First-principles data

YB2C2 in P4/mbm, wavelength: 633, thickness: 10 by DFT (r2SCAN) → reflectance difference between polarizations at 633 nm 22 points
Ni6Be3C in Cmmm by DFT (r2SCAN) → heat of formation -0.19 eV/atom
KTiI₃ in Cmcm, orthorhombic by DFT (PBE) → magnetic moment per atom 0.00 μ_B/atom
CsCuO2 in I41/amd by DFT (PBE) → V/N 23.1 Å3/atom; vs experimental value: CsCuO2 (Cmcm): volume = 21.59 Å³/atom (diffraction)
NaAlH₄ in I4₁/a, tetragonal by hybrid DFT (HSE06) → V/N 11.4 Å3/atom; vs experimental value: volume = 11.92 Å³/atom (diffraction)
AlCr3O6 in P2 by a study of an altermagnet's splitting in HSE06 (with r2SCAN+U's k-mesh correction) → HSE06-calculated average altermagnetic (AM) splitting of opposite-spin bands 0.027 eV
Cu₂ZnTcO₆ in P1̄, triclinic by r2SCAN+rVV10 → V/N 11.4 Å3/atom
Li₄V₃O₈ in P4₃32, cubic by r2SCAN+U (remark: the magnetic order is undecided) → magnetic moment per atom 0.20 μ_B/atom
Hg3S2F2 in I213 by hybrid DFT (HSE06) → theoretical band-gap energy 3.26 eV
Cs4BiBr3 in C2/m by r2SCAN+rVV10 (remark: without LO-TO splitting) → maximum zone-center phonon frequency (no LO-TO splitting) 128 1/cm
K₂LiAgF₆ in Fm3̄m, cubic by DFT (r2SCAN) → V/N 13.6 Å3/atom
KFe₂OF₅ in P4/mmm, tetragonal by r2SCAN+U → V/N 13.5 Å3/atom